Calculated properties

compound & symmetry & case & method & result & lab value \\
\hline
Ti₃Au₄ & I4/mmm, tetragonal & - & DFT (r2SCAN) & depth of absorption at 30.4 nm by TDDFT 6.6 nm; depth of absorption at 58.4 nm by TDDFT 7.8 nm; reflectance at 30.4 nm by TDDFT 3.4 %; reflectance at 58.4 nm by TDDFT 9.3 % & - \\
ZrTa₂C₃ & Immm, orthorhombic & - & DFT (r2SCAN) & volume 11.7 Å³/atom & - \\
TeSe5 & C2 & - & DFT (r2SCAN) & computed band gap 1.19 eV & - \\
rhombohedral BiFeO₃ & - & gap: G0W0, wavelength: 193, thickness: 500 & DFT (r2SCAN) & computed Kane energy of the transition across the least direct gap 0.01 eV & - \\
CuIn₂PS₂ & I4̄m2, tetragonal & - & r2SCAN with independent particles and HSE06's gap & spread of the onset of absorption between polarisations 0.07 eV; electronic permittivity by independent particles 8.44; limiting solar efficiency of a film 500 nm thick 29.2 %; absorption coefficient at 589 nm 7.60 per μm & - \\
SrInBi & P4/nmm & - & r2SCAN+rVV10 & volume 36.0 Å³/atom & - \\
BaMn2O4 & P21/m & - & r2SCAN+U & magnetic moment 0.00 μB/atom & - \\
Fe₂BiO & I4₁/amd, tetragonal & - & r2SCAN, from the optical spectrum & plasma energy of the free electrons 2.49 eV & - \\
DyICl₂ & Cmcm, orthorhombic & - & optB88-vdW & density 5.35 g/cm³; energy above competing phases 35 meV/atom & - \\
chalcopyrite AgAlSe2 & I-42d & - & hybrid DFT (HSE06) & computed least direct gap 2.31 eV; computed band gap with spin-orbit coupling 2.26 eV & band gap 2.55 eV (chalcopyrite), band gap 2.55 eV \\
MgCN₂ & R3̄m, rhombohedral & temperature: 900, bands: hse06, carriers: holes, doping: 19 & r2SCAN's bands fitted to HSE06's (with spin-orbit coupling) & band gap of the bands used, in HSE06 with spin-orbit coupling 5.08 eV & - \\
In₂Ti₅N₃ & R3̄m, rhombohedral & - & DFT (r2SCAN) & formation energy -1.35 eV/atom & - \\
Ti₆ON & P3̄1c, trigonal & - & isotropic Eliashberg theory in r2SCAN & superconducting temperature by isotropic Eliashberg theory 0.0 K & - \\
Sc₂Pt₄GaGe & P4/mmm, tetragonal & - & DFT (r2SCAN) & bulk modulus 168 GPa & - \\
Sc₂GeTe₄ & C2/m, monoclinic & - & DFT (r2SCAN) & bulk modulus 37 GPa & - \\
SrLaGaO₄ & Cmcm, orthorhombic & - & r2SCAN with the gap of HSE06, with independent particles & highest principal refractive index at 450 nm 2.07 & - \\
Cu₂Ga₂SeS₃ & C2, monoclinic & - & DFT (r2SCAN) & bulk modulus 82 GPa & - \\
Cd₄OSe₃ & P4̄3m, cubic & - & DFT (r2SCAN) & formation energy -0.80 eV/atom & - \\
CaCu₂S₂ & P3̄m1, trigonal & - & r2SCAN+rVV10 & lattice thermal conductivity in its best direction at 300 K by the Boltzmann equation in r2SCAN 1.90 W/(m K) & - \\
PbPo & Fm-3m & - & DFT (r2SCAN) & electronic permittivity by r2SCAN 33.80 & - \\
TbNi2Si2 & I4/mmm & (105) surface, no spin & DFT (r2SCAN) & work function 3.88 eV & - \\
MgTiN₂ & R3̄m, rhombohedral & - & DFT (r2SCAN) & shear modulus 170 GPa; Young's modulus 405 GPa & - \\
Sr₂Cu₃O₅ & Cmmm, orthorhombic & - & DFT (r2SCAN) & magnetic moment 0.00 μB/atom & - \\
HgP & R3̄m, rhombohedral & - & DFT (r2SCAN) & bulk modulus 27 GPa & - \\